Computed values

With r2SCAN+rVV10, we obtain for TiCo (space group P6̄m2, no. 187) a density of states within about 0.2 eV of the Fermi level of 1.234 states/eV per atom and a mean Fermi velocity of 2.404 10⁵ m/s. Calculations on ilmenite-type magnesium metastannate (at 2.5 GPa) with PBEsol yield a hole mass (harmonic mean over directions) of 1.855 m_e. Calculations on PtCdPb (space group P4̄3m, no. 215) with SCAN (remark: doubtful) yield an energy relative to the F-43m order of 41.16 meV/atom. With PBEsol, we obtain for FeB-type YNi (+0.75% biaxial strain in the (100) plane) a longest distance from Ni to its first shell of neighbours of 2.498 Å and a strain normal to the (100) plane of -0.932 %. Calculations on fluorite-type chromium dihydride with LDA (remark: not the ground state; doubtful) yield a largest spin moment on one atom of 0.000 μB. With r2SCAN, we obtain for Mo2Ir (space group Fm-3m) (at 3 GPa) a volume of 17.8 Å³ per atom. With PET-OMat-S (machine-learned potential), we obtain for Rb₂AgInBr₆ (space group Fm3̄m, no. 225) (+1.2% biaxial strain in the (001) plane) a volume of 34.9 Å³ per atom. Calculations on FeB-type titanium monosilicide (+1.6% uniaxial strain along [001]) with MACE-MPA-0 (machine-learned potential) yield an energy relative to the unstrained cell of 2.703 meV/atom and a uniaxial stress, positive in tension of 3.678 GPa. Calculations on Gd₂MnAlO₆ (space group R3̄, no. 148) (at 4 GPa) with PBE yield a density of states within about 0.2 eV of the Fermi level of 0.370 states/eV per atom, a spin polarisation near the Fermi level of 93.79 % and a largest spin moment on one atom of 6.790 μB. Calculations on RuCuAl4 (space group Cmmm) with r2SCAN yield a lattice constant a of 4.404 Å, a lattice constant b of 8.468 Å, a lattice constant c of 4.463 Å, a density of 5.439 g/cm³, a mean distance to the nearest neighbour of 2.573 Å and a shortest distance from Al to its first shell of neighbours of 2.557 Å. With PBE+D3(BJ), we obtain for a sheet of MgZnPI (+3% uniaxial strain in its plane, at right angles to a shortest lattice vector, other dimensions held) a computed band gap of 1.06 eV. With PBE, we obtain for HfNbC2 (space group P4/mmm) a density of states within about 0.2 eV of the Fermi level of 0.296 states/eV per atom and a mean Fermi velocity of 7.115 10⁵ m/s. With SevenNet-l3i5 (machine-learned potential), we obtain for wurtzite AlN (space group P63mc) (-2.4% biaxial strain in the (0001) plane) (remark: without LO-TO splitting) a highest zone-center phonon of 750 cm⁻¹. Measurements on AlN (F-43m) find a highest zone-centre phonon of 646 cm⁻¹ (film, infrared spectroscopic ellipsometry). Calculations on La₂FeAlO₆ (space group Fm3̄m, no. 225) with SCAN (remark: doubtful: it includes the strain energy of another functional's geometry) yield a formation energy of -3.21 eV per atom. Calculations on PtSnV₂Se₈ (space group P3m1, no. 156) with rev-vdW-DF2 yield a formation energy of -0.47 eV per atom. Calculations on ordered Al₀.₅Ga₀.₅N (space group P4/mmm, no. 123) (+1% uniaxial strain along [110]) with r2SCAN (remark: without LO-TO splitting) yield a highest zone-center phonon of 678 cm⁻¹. Calculations on L12 NiAu3 (space group Pm-3m) with PBEsol yield a Poisson's ratio (Hill average) of 0.424, a longitudinal speed of sound in a polycrystal of 3.569 km/s, a transverse speed of sound in a polycrystal of 1.298 km/s and an elastic Debye temperature of 176.5 K. With r2SCAN, we obtain for ordered Sn₀.₂Ge₀.₂Si₀.₆ (space group R3m, no. 160) a lattice constant a of 4.039 Å, a lattice constant c of 49.62 Å, a density of 3.916 g/cm³ and a mean distance to the nearest neighbour of 2.434 Å. With PBEsol, we obtain for omeiite (OsAs₂) (space group Pnnm, no. 58) a lowest optical phonon at the zone centre (negative if imaginary) of 130.1 cm⁻¹. Calculations on Sn (space group Pm-3m) with PBE yield a density of states within about 0.4 eV of the Fermi level of 0.582 states/eV per atom and a highest zone-centre vibration of the computed cell of 108.7 cm⁻¹. Calculations on GeCSi₆ (space group Cm, no. 8) (-1.2% biaxial strain in the (100) plane) with PET-MAD-S 1.6 (machine-learned potential) yield a volume of 17.7 Å³ per atom. With PBE+D3(BJ), we obtain for VNbSe₄ (space group P6̄m2, no. 187) a density of states within about 0.2 eV of the Fermi level of 0.579 states/eV per atom, a spin polarisation near the Fermi level of -17.35 % and a largest spin moment on one atom of 0.895 μB. With HSE06@PBE, we obtain for SbTaCl₈ (space group Cmmm, no. 65) (at 1.5 GPa) a computed band gap of 1.94 eV. With PBE, we obtain for NiPt6Ge (space group P4/mmm) (remark: doubtful) a largest spin moment on one atom of 0.787 μB.